- Hf2N2S (P63/mmc, no. 194): HSE06@PBE theoretical band gap 1.86 eV
- ordered Sn1.5Ge0.5C (P3m1, no. 156), P = 2 GPa: DFT-PBE (remark: doubtful) DOS within ~0.4 eV of EF 0.161 states/eV per atom
- scandium copper indium oxide (ScCu2InO4) (P-3m1, no. 164), (0001)-plane biaxial strain: +3%, cell clamped out of plane: DFT-HSE06 theoretical band gap 1.89 eV
- indium gallium aluminum phosphide (In4GaAlP6) (Pm, no. 6), uniaxial strain ∥ [100]: -1.5%: DFT-PBE strain-induced change in total energy 1.649 meV per atom, uniaxial stress (+ tensile, − compressive) -1.412 GPa
- TiWCo4 (R-3m): LAK DOS within ~0.4 eV of EF 0.922 states/eV per atom, spin polarization near the Fermi level -19.50 %, maximum local spin moment 1.895 μB
- cadmium oxide (CdO), 2D slab: DFT-PBE E_vac − EF 4.29 eV
- B2AsSb (P-4m2, no. 115), +1% isotropic strain within the (001) plane: MACE-MPA-0+D3(BJ) (machine-learned potential) lowest optical-branch frequency at the BZ center (negative for an imaginary mode) 128.6 cm^-1
- Mg2CuGeO4 (Cm, no. 8): SevenNet-0 (machine-learned potential) mean atomic volume 10.7 Å^3/atom
- GeSi2O6 (C2, no. 5), (001)-plane biaxial strain: +3%, cell clamped out of plane: DFT-PBE (remark: doubtful) hole conductivity effective mass (directional harmonic mean) 3.735 m0
- yttrium tantalum niobium oxide (Y2TaNbO8) (Immm, no. 71), P = 5 GPa: DFT-PBE mean atomic volume 13.1 Å^3/atom
- intermetallic CaMg4Sc (F-43m, no. 216), using the CaMg4Y cell parameters: DFT-PBEsol theoretical band gap 0.00 eV
- ordered Mg0.25Cd0.75S (Amm2, no. 38): DFT-PBE (remark: without LO-TO splitting) highest optical phonon frequency at Γ 314 cm^-1
- CuGaBr4, sheet, +4% biaxial strain in its plane: DFT-PBE CBM depth below vacuum 4.95 eV
- niobium molybdenum rhenium sulfide (NbMo2ReS8) (P-6m2, no. 187), -2.25% isotropic strain within the (0001) plane: PBE+D3(BJ) DOS within ~0.4 eV of EF 0.408 states/eV per atom, maximum local spin moment 0.009 μB, strain-induced change in total energy 13.03 meV per atom, mean in-plane stress (negative in compression) -4.740 GPa
- ordered CdSe0.5Te0.5 (P-4m2, no. 115): PET-OMat-S (machine-learned potential) mean atomic volume 33.1 Å^3/atom
- Fe2PtNi (Cmmm): SevenNet-0 (machine-learned potential) mean atomic volume 12.6 Å^3/atom
- hafnium vanadium carbide (HfV4C3) (P63/mmc, no. 194), P = 5 GPa: DFT (LDA) DOS within ~0.4 eV of EF 0.692 states/eV per atom
- ordered PbS0.5Se0.5, 2D slab: DFT-PBEsol enthalpy of formation -0.43 eV/atom
- intermetallic Gd2NdAl12 (Immm, no. 71): PBE+U lattice parameter a 4.245 Å, lattice constant b 11.45 Å, length of lattice vector c 12.59 Å
- ordered Sc0.5Al0.5N (P3m1, no. 156), P = 20 GPa: DFT-PBE hole conductivity effective mass (directional harmonic mean) 0.410 m0
- In6SbAs5 (P3m1, no. 156), uniaxial strain ∥ [0001]: -2%: GFN1-xTB (tight binding) mean atomic volume 29.0 Å^3/atom
- Ni6BSi2 (P-62m, no. 189), (0001)-plane biaxial strain: +1%, cell clamped out of plane: PBE+D2 theoretical band gap 0.00 eV
- MoSeTe, 2D slab: DFT (LDA) (remark: without LO-TO splitting) highest optical phonon frequency at Γ 331 cm^-1
- epsilon-InSe: PET-OMat-S+D3(BJ) (machine-learned potential) elastic constant C44 10.36 GPa, polycrystalline Poisson's ratio ν (Hill average) 0.281
- GeCO4 (Cc, no. 9): DFT-PBE (remark: doubtful) hole conductivity effective mass (directional harmonic mean) 5.001 m0
- ordered Nb0.5Ta0.5Si (Pmm2, no. 25), P = 2.5 GPa: PET-MAD-S 1.6 (machine-learned potential) mean atomic volume 15.5 Å^3/atom
- bismuth chloride (BiCl3), 2D slab, -1.6% in-plane uniaxial strain perpendicular to the shortest lattice vector: DFT (LDA) conduction-band effective mass 0.66 m0
- Pb2CGe (R3m): DFT-r2SCAN density of states at the Fermi energy 0.207 states/eV per atom, average vF 8.368 10⁵ m/s
- tantalum vanadium sulfide (TaVS5) (P2/m, no. 10): DFT-PBEsol D_calc 4.640 g cm⁻³, average nearest-neighbor distance 2.290 Å, lattice parameter a 4.616 Å, lattice constant b 4.118 Å, length of lattice vector c 14.77 Å, conventional unit-cell parameter β 91.00 °
- cadmium indium aluminum oxide (Cd3InAlO6) (R3m, no. 160): SevenNet-0 (machine-learned potential) lowest optical-branch frequency at the BZ center (negative for an imaginary mode) -136.1 cm^-1
- WCrO6 (P4/mmm), at 3 GPa: DFT-PBEsol DOS within ~0.2 eV of EF 0.421 states/eV per atom
- K2Te (Fm-3m): PET-MAD-S 1.6+D3(BJ) (machine-learned potential) mean atomic volume 43.9 Å^3/atom [measured: volume 45.15 Å³/atom (diffraction)]